[DFT-PBEsol] LiCdPSe4 [#82]: volume = 26.2 Å³ per atom
[SevenNet-l3i5+D3(BJ) (machine-learned potential)] lutetium sesquiselenide [#164]: volume = 26.3 Å³ per atom
[Hartree-Fock] HfS [I41md]: volume = 18.4 Å³ per atom
[r2SCAN+rVV10] B2NAs [#115], uniaxial strain ∥ [001]: -0.8%: volume = 9.5 Å³ per atom
[rMS-RPBEl] V5Al [#65], under an applied pressure of 10 GPa: volume = 13.0 Å³ per atom
[SCAN] LiZrPdIn [#216]: volume = 17.0 Å³ per atom
[HISS] AgHg2InSe4 [I-42m]: volume = 28.3 Å³ per atom
[rVV10] HfZrS3Te [#8], (100) in-plane biaxial strain of -0.75%: volume = 25.3 Å³ per atom
[PET-OMat-S (machine-learned potential)] SrCa2Se3 [#164]: volume = 28.1 Å³ per atom
[r2SCAN+D3(BJ)] bismuth vanadium tetraoxide [#60]: volume = 13.1 Å³ per atom [expt.: volume = 13.44 Å³/atom (diffraction)]
[DFT (LDA)] LiYAuAl [F-43m]: volume = 17.6 Å³ per atom
[HSE06+D3] hafnium(IV) bromide [#13]: volume = 34.4 Å³ per atom
[HISS] Ti3C2Ta [#194]: volume = 12.8 Å³ per atom
[SCAN+rVV10] barium aluminum niobate [#123]: volume = 12.7 Å³ per atom
[DFT-PBEsol] Rb2LaAgI6 [#164]: volume = 42.1 Å³ per atom
[vdW-DF3-opt1] Ta2HfMoP4 [#156]: volume = 15.8 Å³ per atom
[PET-OMat-S (machine-learned potential)] PdIr7Si4 [I-42m]: volume = 15.1 Å³ per atom
[PET-MAD-S 1.6 (machine-learned potential)] calcium difluoride [#136]: volume = 15.9 Å³ per atom [expt.: CaF2 (Fm-3m): volume = 13.58 Å³/atom (diffraction)]
[r2SCAN+D3(BJ)] TeOS [#11]: volume = 18.8 Å³ per atom
[r2SCAN+rVV10] KCoO2 [#129], (001) in-plane biaxial strain of +2% (remark: not the ground state): volume = 14.5 Å³ per atom [expt.: unstrained KCoO2 (P4/nmm): volume = 14.36 Å³/atom (diffraction)]
[DFT-r2SCAN] Mg2Sn2PAs3 [#5]: volume = 27.0 Å³ per atom
[PET-OMat-S (machine-learned potential)] LiHf2N3 [#164]: volume = 11.6 Å³ per atom
[BEEF-vdW] Ca3Y2ScPt6 [#5]: volume = 22.4 Å³ per atom
[DFT-PBEsol] Ti4Zn [I4/mmm]: volume = 16.0 Å³ per atom
[r2SCAN+D3(BJ)-ATM] Mg2Zn2SSe3 [#156], uniaxial strain ∥ [11-20]: +1%: volume = 23.4 Å³ per atom
[N12] vacancy-ordered double perovskite cesium hexabromozirconate: volume = 38.2 Å³ per atom
[vdW-DF2] HfCu4Zn [#216]: volume = 15.0 Å³ per atom
[DFT-PBEsol] cubic mercury(II) telluride [#216]: volume = 34.5 Å³ per atom [expt.: volume = 34.01 Å³/atom (diffraction)]
[r2SCAN+rVV10] Ti3MoCuNi [#139]: volume = 14.3 Å³ per atom
[DFT-PBEsol] Ti2AuH2 [#139]: volume = 10.7 Å³ per atom
[HISS] Y2AsN [#123]: volume = 19.8 Å³ per atom
[DFT-PBEsol] La2C [#164]: volume = 26.3 Å³ per atom